Calculated properties

According to HSE06, Rb2YbCdAs2 [P-4m2] has a computed least direct gap of 1.00 eV, a computed band gap with spin-orbit coupling of 0.55 eV and a computed least direct gap with spin-orbit coupling of 0.60 eV.
According to r²SCAN+rVV10, K4Ce3TiS8 [R-3m] has an energy above hull of 55 meV/atom, a cohesive energy of 4.85 eV/atom and a density of 3.48 g/cm³.
According to r²SCAN+U, FrNiPdF5 [Imma] has a computed least direct gap of 1.37 eV and a computed band gap with spin-orbit coupling of 1.29 eV.
At the r²SCAN+U+rVV10 level, C4H6CoO6 [P21/c] shows a volume of 8.7 Å³ per atom. In experiments on it, the volume is 10.01 Å³/atom (298 K, diffraction).